DFT results

With DFT (PBEsol), we obtain for Fe4Ge6Hf (space group I-42m, No. 121) a calculated largest eigenvalue gap in the neighborhood of the Fermi level of 0.323 eV and a calculated gap between the highest occupied and lowest unoccupied levels of 0.323 eV. With HSE06 hybrid DFT, we obtain for Ga5Al3P8 (space group Cm) a calculated largest eigenvalue gap in the neighborhood of the Fermi level of 2.238 eV and a calculated gap between the highest occupied and lowest unoccupied levels of 2.238 eV. With HISS, we obtain for Hg2Se5Zn3 (space group Cm, No. 8) a calculated largest eigenvalue gap in the neighborhood of the Fermi level of 1.092 eV and a calculated gap between the highest occupied and lowest unoccupied levels of 1.092 eV. With BEEF-vdW, we obtain for Ca2GeS4 (space group P2_1, No. 4) a calculated largest eigenvalue gap in the neighborhood of the Fermi level of 2.574 eV and a calculated gap between the highest occupied and lowest unoccupied levels of 2.574 eV. Calculations on Se substituting for I in MgH4O2I2 (space group C2/m) (1 in 6) with HSE06 hybrid DFT yield a calculated largest eigenvalue gap in the neighborhood of the Fermi level of 2.874 eV, a calculated gap between the highest occupied and lowest unoccupied levels of 1.655 eV, a net spin magnetization integrated over the cell of 1 Bohr magnetons and a largest local magnetic moment (spin contribution) of 0.663 Bohr magnetons. Calculations on Al_{Si} (site 9 of 10) in GeSi10Sn (space group P3m1, No. 156) (1 in 40) with HSE06 hybrid DFT yield a calculated largest eigenvalue gap in the neighborhood of the Fermi level of 0.403 eV and a calculated gap between the highest occupied and lowest unoccupied levels of 0.000 eV. With optB88-vdW, we obtain for F3Sn (space group Fm-3m, No. 225) a calculated largest eigenvalue gap in the neighborhood of the Fermi level of 2.516 eV and a calculated gap between the highest occupied and lowest unoccupied levels of 2.516 eV. With TPSS, we obtain for neutral V_{P} (next to 1 Ga and 3 In) in GaIn5P6 (space group C222, No. 21) (24-atom cell) a calculated largest eigenvalue gap in the neighborhood of the Fermi level of 0.302 eV and a calculated gap between the highest occupied and lowest unoccupied levels of 0.000 eV. Calculations on FeGa3 (iron trigallide) (space group P4_2/mnm, No. 136) with vdW-DF3-opt2 yield a calculated largest eigenvalue gap in the neighborhood of the Fermi level of 0.447 eV and a calculated gap between the highest occupied and lowest unoccupied levels of 0.447 eV. Calculations on neutral In_{Ga} in Al2Ga2InN5 (space group Imm2, No. 44) (30-atom cell) with HISS yield a calculated largest eigenvalue gap in the neighborhood of the Fermi level of 3.789 eV and a calculated gap between the highest occupied and lowest unoccupied levels of 3.789 eV. Calculations on neutral As_{Sb} (site 1 of 3) in As3Ga5InSb3 (space group Pmm2, No. 25) (24-atom cell) with HSE06 hybrid DFT yield a calculated largest eigenvalue gap in the neighborhood of the Fermi level of 0.387 eV and a calculated gap between the highest occupied and lowest unoccupied levels of 0.387 eV. Calculations on neutral F_{i} in F5Li2MoO (space group Cm, No. 8) (27-atom cell) with HSE06 hybrid DFT (remark: doubtful) yield a calculated largest eigenvalue gap in the neighborhood of the Fermi level of 2.704 eV. With HSE06 hybrid DFT, we obtain for neutral Se_{Te} in AgLaSeSrTe2 (space group Cmcm, No. 63) (36-atom cell) a calculated largest eigenvalue gap in the neighborhood of the Fermi level of 1.714 eV and a calculated gap between the highest occupied and lowest unoccupied levels of 1.714 eV. Calculations on SrLaCuTe3 (space group Cmcm) with HSE06 hybrid DFT yield a calculated largest eigenvalue gap in the neighborhood of the Fermi level of 1.397 eV and a calculated gap between the highest occupied and lowest unoccupied levels of 1.397 eV. With B3PW91, we obtain for a neutral Zn interstitial in Zn3STe2 (space group C222) (24-atom cell) a calculated largest eigenvalue gap in the neighborhood of the Fermi level of 1.230 eV and a calculated gap between the highest occupied and lowest unoccupied levels of 1.230 eV. With GW (G0W0 from r²SCAN), we obtain for As2Ga5PSb2 (space group I-4m2, No. 119) a calculated largest eigenvalue gap in the neighborhood of the Fermi level of 0.938 eV and a calculated gap between the highest occupied and lowest unoccupied levels of 0.938 eV. With MGGAC, we obtain for Au2BaS4Sn (space group C222_1, No. 20) a calculated largest eigenvalue gap in the neighborhood of the Fermi level of 1.328 eV and a calculated gap between the highest occupied and lowest unoccupied levels of 1.328 eV. Calculations on La_{Nb} in wolframite indium niobate (1 in 4) with HSE06 hybrid DFT yield a calculated largest eigenvalue gap in the neighborhood of the Fermi level of 3.352 eV, a calculated gap between the highest occupied and lowest unoccupied levels of 0.000 eV, a net spin magnetization integrated over the cell of 2 Bohr magnetons and a largest local magnetic moment (spin contribution) of 0.458 Bohr magnetons. With DD-r²SCANH, we obtain for Se_{Te} (site 1 of 2) in AgO8Te2Y (space group I-4, No. 82) (1 in 8) a calculated largest eigenvalue gap in the neighborhood of the Fermi level of 2.934 eV and a calculated gap between the highest occupied and lowest unoccupied levels of 2.934 eV. Calculations on HgINO3 (space group Pnma, No. 62) with RS-DDH yield a calculated largest eigenvalue gap in the neighborhood of the Fermi level of 4.577 eV and a calculated gap between the highest occupied and lowest unoccupied levels of 4.577 eV. With HSE06 hybrid DFT, we obtain for Cl substituting for Se (site 2 of 5) in Cd5ZnSe5Te (space group P1) (1 in 10) a calculated largest eigenvalue gap in the neighborhood of the Fermi level of 1.334 eV and a calculated gap between the highest occupied and lowest unoccupied levels of 0.000 eV. Calculations on Cd8S4SeTe3 (space group P1) with B3LYP yield a calculated largest eigenvalue gap in the neighborhood of the Fermi level of 1.302 eV and a calculated gap between the highest occupied and lowest unoccupied levels of 1.302 eV. With r2SCAN meta-GGA, we obtain for Bi substituting for Sn in CdSnO3 (space group Pnma) (25% Bi) a calculated largest eigenvalue gap in the neighborhood of the Fermi level of 1.056 eV and a calculated gap between the highest occupied and lowest unoccupied levels of 0.000 eV. In experiments on undoped CdSnO3 (Pnma), the band gap is 3.0 eV (powder). Calculations on a neutral Na interstitial in NaBa2Ni3O6 (space group Fmmm) (24-atom cell) with HISS yield a calculated largest eigenvalue gap in the neighborhood of the Fermi level of 2.060 eV, a calculated gap between the highest occupied and lowest unoccupied levels of 1.560 eV, a net spin magnetization integrated over the cell of 1 Bohr magnetons and a largest local magnetic moment (spin contribution) of 0.531 Bohr magnetons.